DFT results

At the rev-vdW-DF2 level, cubic ZnPdSc₂ (space group Fm3̄m) shows a volume of 18.1 Å³ per atom.
At the DFT (PBEsol) level, rhombohedral TiInTlKCl₆ (space group R3) (-1% biaxial strain in the (11-20) plane) shows a volume of 28.3 Å³ per atom.
At the SCAN level, tetragonal HgPb₃Te₄ (space group P4/mmm) (at 4 GPa) shows a volume of 30.2 Å³ per atom.
At the PET-MAD-S 1.6 (machine-learned potential) level, cubic Ca₆Si₂NF (space group Fm3̄m) shows a volume of 21.6 Å³ per atom.
At the PET-OMat-S (machine-learned potential) level, RuIrNi2Al4 (space group Pmm2) (+1.5% biaxial strain in the (001) plane) shows a volume of 13.1 Å³ per atom.
At the DFT (r2SCAN) level, tetragonal NiMoV₂ (space group P4/mmm) (at 6 GPa) shows a volume of 12.8 Å³ per atom.
According to PBEsol+D3, hexagonal sodium aluminum dioxide (NaAlO₂) (space group P6₃/mmc) has a volume of 11.1 Å³ per atom.
At the HSE12 level, monoclinic Cd₄La₄SiGe₃ (space group C2) shows a volume of 25.7 Å³ per atom.
According to DFT (r2SCAN), trigonal In₃Pd₂ (space group P3̄m1) has a volume of 20.1 Å³ per atom.
At the MS2 level, trigonal W₂Si (space group P3̄1m) shows a volume of 17.5 Å³ per atom.
According to DFT (PBEsol), tetragonal Hg₃CdTe₄ (space group I4̄2m) (-1% biaxial strain in the (100) plane) has a volume of 34.2 Å³ per atom.
At the rev-vdW-DF2 level, trigonal TaZrS₂Te₂ (space group P3m1) (-1.2% uniaxial strain along [1-100]) shows a volume of 24.1 Å³ per atom.
According to DFT (PBEsol), monoclinic Y₄N₂STe₂ (space group C2/m) has a volume of 23.3 Å³ per atom.
At the DFT (PBEsol) level, trigonal PtLiRbF₆ (space group P3̄1m) shows a volume of 15.5 Å³ per atom.
At the r2SCAN+rVV10 level, HgSnSeTe (space group P63mc) (at 3 GPa) shows a volume of 29.9 Å³ per atom.
Measurements on LaGaO3 (R-3c) find a volume of 11.91 Å³/atom (diffraction). According to DFT (r2SCAN), rhombohedral perovskite lanthanum gallium oxide has a volume of 11.8 Å³ per atom.
According to rev-vdW-DF2, Ta3B2 (space group P4/mbm) has a volume of 12.6 Å³ per atom.
At the MACE-MPA-0 (machine-learned potential) level, Ba2MgMoO6 (space group Fm-3m) shows a volume of 13.8 Å³ per atom.
At the PET-MAD-S 1.6+D3(BJ) (machine-learned potential) level, SnGeSi4N8 (space group Pm) (+1% uniaxial strain along [100]) shows a volume of 11.6 Å³ per atom.
At the DFT (PBEsol) level, trigonal Au₇Si₂ (space group P3̄m1) shows a volume of 16.7 Å³ per atom.
At the BLYP level, tetragonal GaFeMo (space group I4mm) (remark: doubtful) shows a volume of 14.0 Å³ per atom.
According to PET-MAD-S 1.6 (machine-learned potential), cubic SnCuRhTi (space group F4̄3m) has a volume of 15.4 Å³ per atom.
According to DFT (r2SCAN), rhombohedral Bi₃Zn₂Mg₂Na (space group R3̄m) has a volume of 28.0 Å³ per atom.
At the SevenNet-l3i5 (machine-learned potential) level, rhombohedral AuSbO₂ (space group R3̄m) shows a volume of 15.6 Å³ per atom.